Calculations on Cs₂S₃ [Cmc2₁] with MACE-MPA-0+D3(BJ) (machine-learned potential) yield a volume of 34.3 Å³/atom. In experiments on Cs2S3 (Cmc21), the volume is 34.21 Å³/atom (diffraction).